Calculated properties

| compound | space group | system | functional | remark | calculated VBM–CBM gap [eV] | lab value |
|---|---|---|---|---|---|---|
| antiperovskite Ca3NBi | Pm-3m | on the lattice of Ca3NSb | GGA-PBEsol | - | 0.27 | - |
| InAl$_2$P$_3$ | I$\bar{4}$m2, #119 | - | PBE0@PBE | - | 2.88 | - |
| NbMoCN | P3m1, #156 | - | GGA-PBE | - | 0.00 | - |
| rock-salt rubidium hydride | Fm$\bar{3}$m, #225 | - | revPBE+D3(BJ) | - | 3.19 | band gap 4.91 eV (powder, optical transmission) |
| InAlP2 | P-4m2 | - | vdW-DF-C09 | - | 1.54 | Al0.5In0.5P (alloy, F-43m): smallest direct gap 2.61 eV (film, 6e+17 carriers per cm³, p-type cladding layer in laser structure, photoreflectance) |
| OsSe$_2$ (osmium diselenide) | P4$_2$/mnm, #136 | - | GGA-PBEsol | - | 0.00 | - |
| matlockite-type BaFCl | P4/nmm, #129 | - | DFT-LDA | - | 5.07 | - |
| GaAl$_2$P$_2$As | P3m1, #156 | - | PBE0 | - | 2.81 | - |
| YAg | R$\bar{3}$m, #166 | - | revTPSS | - | 0.00 | YAg (B2 (CsCl type), Pm-3m): band gap 0 eV (a metal, no gap) |
| B1 calcium telluride | - | -3% biaxial strain in (111), no Poisson relaxation | PBE+rVV10L | - | 1.21 | unstrained CaTe (Fm-3m): optical gap 4.1 eV |
| ZnHgS2 | P-4m2 | - | r²SCAN | - | 1.02 | - |
| PtRhCu$_6$ | P$\bar{6}$m2, #187 | - | r²SCAN | - | 0.00 | - |
| MgLi$_2$In | Fm$\bar{3}$m, #225 | - | DFT-LDA | - | 0.00 | - |
| Sr$_2$ZnAs$_2$ | I4/mmm, #139 | - | HSE06@PBE | - | 1.00 | - |
| Cu$_3$In$_2$GaO$_6$ | C2/m, #12 | - | DFT-LDA | - | 0.48 | - |
| B2 MgAg | - | - | GGA-PBE | - | 0.00 | band gap 0 eV (metallic, no gap) |
| rock-salt LaP | Fm-3m | +0.75% uniaxial strain along [001] | GGA-PBE | - | 0.00 | - |
| Al$_2$AsSb | P$\bar{4}$m2, #115 | +2% biaxial strain in (001), no Poisson relaxation | HSE03 | - | 1.20 | - |
| IrPdSi$_2$ | P4/mmm, #123 | - | GGA-PBEsol | - | 0.00 | - |
| 3C-silicon carbide | F$\bar{4}$3m, #216 | pressure: 5 GPa | GGA-PBE | - | 1.35 | SiC (β (cubic, 3C), F-43m) at ambient pressure: band gap 2.3 eV |
| Sc2InAlN4 | Cmmm | - | HSE | - | 2.07 | - |
| Na2O | Fm-3m | at 7.5 GPa | GW (G0W0 from PBE) | - | 4.50 | - |
| La2O2Se | P-3m1 | - | DFT-LDA | - | 2.15 | - |
| InAlAsSb | P3m1 | - | r²SCAN | - | 0.36 | - |
| zinc-blende aluminum phosphide | F$\bar{4}$3m, #216 | under biaxial strain of +0.8% in the (110) plane | GGA-PBEsol | - | 1.39 | unstrained AlP (F-43m): band gap 2.5 eV |
| ε-iron monosilicide | - | - | PBE0 | doubtful | 1.85 | band gap 0.07 eV (cubic B20, single crystal, 10 K, infrared reflectivity with Kramers-Kronig analysis) |
| antifluorite magnesium silicide | - | -2.4% uniaxial deformation along [111] | HSE03 | - | 0.28 | unstrained Mg2Si (antifluorite, Fm-3m): band gap 0.77 eV (0 K) |
| CsBr$_2$F | P4/mmm, #123 | - | HSE06@PBE | - | 3.08 | - |
| lonsdaleite silicon | - | - | GW (G0W0 from LDA) | - | 1.02 | band gap 1.2 eV (4-layer polytype, optical transmission) |
| TiWIrAl | F$\bar{4}$3m, #216 | - | r²SCAN | - | 0.00 | - |
| SiGe | Imm2, #44 | - | GGA-PBE | - | 0.00 | Si0.5Ge0.5 (alloy, amorphous): optical gap 1.43 eV (film, hydrogenated a-Si,Ge:H, about 50 at.% Ge, magnetron sputtered, Tauc plot) |
| InAlO$_3$ | R3m, #160 | under biaxial strain of +2.4% in the (0001) plane | GW (G0W0 from PBE) | - | 3.60 | - |